Simulation summary

Q: What does DFT (r2SCAN) give for Al1 Li1 Pd1 Sc1 [No. 119]?
A: The B0 is 97 GPa.

Q: What does hybrid DFT (HSE06) give for Am2 Br1 Cl1 O2 [No. 99] ((100) biaxial strain, ε∥ = +3%, ε⊥ = 0)?
A: The maximum local spin moment is 5.978 μB.

Q: What does DFT (r2SCAN) give for Ca2 Ni11 Pd1 V2 [No. 139] (at p = 2 GPa)?
A: The volume strain εV is -1.317 %.

Q: What does hybrid DFT (HSE06) give for Ba2SrCdTe4 [Imma] (Imma order with 46% unlike pairs)?
A: The theoretical density is 5.373 g cm⁻³, the mean nearest-neighbour (NN) spacing is 3.279 angstrom, the lattice constant a is 9.466 angstrom, the lattice constant b is 9.471 angstrom and the c lattice constant is 13.58 angstrom.

As measured, In (I4/mmm) has a volume of 26.02 Å³/atom (diffraction).
Q: What does hybrid DFT (HSE06) give for In [No. 166]?
A: The V/N is 26.9 Å^3/atom.

Q: What does hybrid DFT (HSE06) give for Na2LiRhH6 [P-3m1]?
A: The computed Eg^dir is 4.251 eV.

Q: What does WC give for Cu2 Sn1 Te3 [No. 44] (at p = 2 GPa)?
A: The V/N is 27.9 Å^3/atom.

Task: estimate the PET-OMat-S+D3(BJ) (machine-learned potential) result for In5SnSb2AsTe [P1].
Answer: V/N 34.2 Å^3/atom

Task: estimate the DFT (r2SCAN) result for Mo1 Ru5 [No. 65] (at p = 1.5 GPa).
Answer: computed bandgap energy 0.00 eV

Q: What does hybrid DFT (HSE06) give for Ga2 Hf5 Ir1 [No. 139]?
A: The wavenumber of the lowest-lying optical phonon at the Brillouin zone centre (negative if imaginary) is 82.97 1/cm.

Q: What does hybrid DFT (HSE06) give for Al4 V1 [No. 87]?
A: The formation energy is -0.19 eV per atom.

Task: estimate the ωB97X result for AsSe2 [C2/m] (at 2 GPa).
Answer: computed bandgap energy 5.05 eV